Compound	Symmetry	Case	Theory	Remark	Formation energy [eV/atom]	experiment
LaScO3 (lanthanum scandate)	P2/m	-	PBEsol	-	-3.43	-
LiAsO2	P4mm	-	PBE	doubtful: it includes the strain energy of another functional's geometry	-1.27	-
PdAg5Sn2	Pmm2	-	LAK	doubtful: it includes the strain energy of another functional's geometry	0.02	-
Ga4N3P	P-6m2	-	PBEsol+D3(BJ)	doubtful: it relaxed to a cell whose proportions differ from the given one's by over 8%	0.44	-
Ru3Ir	Pmm2	-	BLYP	-	-0.04	-
In5GaAs6	Cm	-	PBE	-	-0.25	-
ordered Hf0.5Ti0.5O2	P2_1/c	-	SevenNet-l3i5 (machine-learned potential)	-	-3.26	HfTiO4 (orthorhombic alpha-PbO2 type, disordered, Pbcn): formation enthalpy -2034 kJ/mol (powder, 298 K, oxide-melt solution calorimetry with tabulated oxide enthalpies)
Rb2MoO4 (rubidium molybdate)	Fd-3m	-	LDA	-	-2.31	Rb2MoO4 (C2/m): formation enthalpy -1493.7 kJ/mol
Pb2NbSnO6	Pmm2	-	PBEsol	-	-1.78	-
Rb2AuGaH6	Fm-3m	-	PET-MAD-S 1.6 (machine-learned potential)	-	-0.05	-
PbZn3Se2Te2	Pm	-	r²SCAN	-	-0.56	-
FeCoNi2	F-43m	-	LAK	doubtful: it includes the strain energy of another functional's geometry	-0.04	-
CuSbTe2	R-3m	-	SevenNet-0 (machine-learned potential)	-	-0.05	-
MoTiS4	Cmmm	-	r²SCAN	-	-0.95	-
PtCu3Al8	C2	-	PBE	-	-0.31	-
HfTi3Si4	P21/m	P21/m order with 40% unlike pairs	PET-MAD-S 1.6 (machine-learned potential)	-	-0.80	-